DFT results

| Crystal | Symmetry | Functional | Atomic volume [Å^3/atom] | measured |
|---|---|---|---|---|
| SnCu2Cs2Te4 | C222, no. 21 | r2SCAN+rVV10 | 33.3 | - |
| Zr3Ca5F22 | P21212, no. 18 | r²SCAN | 12.2 | volume 12.21 Å³/atom (296 K, diffraction) |
| MoRb2Se4 | Pnma, no. 62 | r2SCAN+rVV10 | 33.1 | - |
| beta-PbLi | - | r2SCAN+rVV10 | 21.8 | volume 21.84 Å³/atom (diffraction) |
| langasite-type ZrGa5La3O14 | - | r²SCAN | 13.4 | - |
| CrLuSe3 | R3c, no. 161 | r2SCAN+rVV10 | 23.1 | - |
| CeBaCs2O4 | I-4, no. 82 | r²SCAN | 26.4 | - |
| Sn2Tl2Se3 | R-3m, no. 166 | GGA-PBE | 31.0 | - |
| ScTc3C | Pm-3m | r2SCAN+rVV10 | 13.9 | - |
| copper(II) fluoride | Pbca, no. 61 | r²SCAN | 11.0 | CuF2 (P21/c): volume 11.45 Å³/atom (diffraction) |
| Be2RuNi | Fm-3m, no. 225 | r²SCAN | 9.7 | - |
| NbPaK2O6 | Fm-3m, no. 225 | r2SCAN+rVV10 | 14.5 | - |
| chalcopyrite CuBSe2 | I-42d, no. 122 | r²SCAN | 16.9 | - |
| Sn4TlSbO12 | P21212, no. 18 | r²SCAN | 12.2 | - |
| KBaScF6 | P3 | r²SCAN | 15.0 | - |
| La2CCl2 | P-3m1, no. 164 | r2SCAN+D4 | 26.4 | - |
| Ni2Er7Te2 | Imm2, no. 44 | r²SCAN | 25.4 | volume 25.26 Å³/atom (110 K, diffraction) |
| Ca2Rh5B4 | Fmmm | r²SCAN | 13.6 | volume 13.54 Å³/atom (diffraction) |
| Li3NaCsCl5 | Pmc21, no. 26 | r²SCAN | 24.6 | - |
| barium hafnium sulfide | I4/mcm, no. 140 | r2SCAN+rVV10 | 24.3 | - |
| InAu2Lu | Fm-3m, no. 225 | GGA-PBEsol | 19.7 | volume 19.84 Å³/atom (diffraction) |
| HgSeO2F | P-1, no. 2 | r2SCAN+rVV10 | 17.9 | - |
| RbHTe | P4/nmm, no. 129 | r2SCAN+rVV10 | 31.0 | - |
| ZnPtZr2 | Fm-3m, no. 225 | r²SCAN | 18.6 | - |
| Ti2NaN3 | Cmc21, no. 36 | r2SCAN+rVV10 | 13.3 | - |
| Th3Ru | C2/m | r²SCAN | 28.0 | - |
| lithium monophosphide | P3221, no. 154 | r2SCAN+D4 | 16.0 | LiP (P21/c): volume 15.58 Å³/atom (diffraction) |
| ZrCuTe2 | P-3m1, no. 164 | r²SCAN | 23.4 | - |
| 2H-NbLiSe2 | - | optB86b-vdW | 18.0 | - |
| UCa3As4 | I4/mmm, no. 139 | r2SCAN+rVV10 | 25.1 | - |
| Ti3C2O2 | R-3m | r2SCAN+rVV10 | 10.8 | - |
| potassium bromate | R3m, no. 160 | HSE | 17.9 | volume 16.95 Å³/atom (diffraction) |